Computed values

## ordered NbSe$_{0.75}$S$_{1.25}$ (Cm)
LDA results
remark: doubtful: it includes the strain energy of another functional's geometry
energy relative to the composition-weighted average of NbSe$_2$ and NbS$_2$ in their P$\bar{3}$m1 forms: -0.016 meV per atom

## CsKCu$_2$Cd$_2$S$_4$ (Cmm2)
r²SCAN results
remark: doubtful: the cell and its end members may not have kept one structure
energy relative to the composition-weighted average of CsCuCdS$_2$ and KCuCdS$_2$ in their Cmme forms: 7.297 meV per atom

## LaNiCuGa (R3m)
HSE06 results
lowest optical phonon frequency at Γ (imaginary shown as negative): 84.21 cm^-1

## ruthenium oxide (P4$_2$/mnm)
r²SCAN+SOC results
volume per atom: 10.4 A^3/atom
lab value: volume 10.45 Å³/atom (diffraction)

## ordered PbSi$_{1.5}$Ge$_{2.5}$ (R3m)
PBEsol results
volume per atom: 25.0 A^3/atom

## NbMo (Amm2)
r²SCAN results
density: 9.417 g/cm³
mean distance to the closest neighbouring atom: 2.773 Å
a-axis length: 4.542 Å
lattice constant b: 6.446 Å
c: 9.101 Å
mean bond length between the Nb site and its 14 nearest neighbours: 2.973 Å

## Mg$_2$PdH$_4$ (I4/mmm)
LDA results
volume per atom: 8.7 A^3/atom

## Tl$_4$AgBr$_3$I$_2$ (C2/m)
r²SCAN+SOC results
electron effective mass: 0.52 m0

## TiMoS2Te2 (P3m1)
HSE06+D3(BJ) results
formation energy: -0.85 eV/atom

## Ti$_2$NbAlC$_2$ (P6$_3$mc)
PBEsol results
formation energy: -0.79 eV/atom

## NaBaBO$_3$ (C2/m)
PBEsol results
lowest optical phonon frequency at Γ (imaginary shown as negative): 82.39 cm^-1
average high-frequency dielectric constant: 3.184
directionally averaged long-wavelength refractive index: 1.784

## Ag$_2$InGaSeTe$_3$ (P1)
HISS+SOC results
volume per atom: 30.6 A^3/atom